[rSCAN] Rb2MnF5 in P4/mmm, #123, in the Cs2MnF5 lattice: largest single-site spin moment (m_max) = 3.731 Bohr magnetons [measured: Rb2MnF5 (P4/mmm): ordered moment 3.3 μB (for Mn, give or take 0.1, by neutron diffraction, on a powder)]
[PET-OMat-S (machine-learned potential)] NaLiZrF6 in P312, #149: elastic constant C44 = 28.93 GPa, Hill-averaged Poisson ratio = 0.281, vL (polycrystal) = 4.973 km/s, S-wave velocity of the polycrystalline material = 2.747 km/s, Debye temperature derived from elastic moduli = 387.5 K
[N12] Ir3Fe in Cmcm, +1% biaxial strain in the (001) plane: calculated band gap = 0.00 eV
[optB88-vdW] Sr2Au3Ag4 in Fmmm, #69, uniaxially strained by +0.75% along [001]: DOS within ~0.2 eV of EF = 0.340 states/eV per atom
[optB88-vdW] Hf3SnSe7Te in P3m1: DOS within ~0.4 eV of EF = 0.211 states/eV per atom
[SCAN+rVV10] ScAgCu2F8 in I-4, #82, (001) plane strained biaxially by +3.6%, remaining dimensions unchanged: net magnetic moment μ = 0.17 Bohr magnetons per atom
[BEEF-vdW] ordered Sb2S1.5SeTe0.5 in P3m1, #156, uniaxially strained by +0.75% along [1-100]: strain energy Es = 0.267 meV atom⁻¹, applied uniaxial stress (σ > 0 for tension) = 0.373 GPa
[PBEsol] ScInO3 in R-3, #148: Debye temperature derived from elastic moduli = 484.9 K
[PET-OMat-S (machine-learned potential)] CrRuFeGa in F-43m, #216: cell volume per atom = 12.5 A^3/atom
[PBEsol] Co5Al7 in Amm2, #38: net magnetic moment μ = 0.07 Bohr magnetons per atom
[PBEsol] UOsB4 in Cmmm, #65: a = 7.284 angstrom, b-axis lattice constant = 9.358 angstrom, c = 3.499 angstrom, mass density = 13.13 g/cm3, average nearest-neighbor distance = 1.963 angstrom
[r²SCAN+D4] CsNaInBi in R3m, #160: formation energy from the elements = -0.35 eV per atom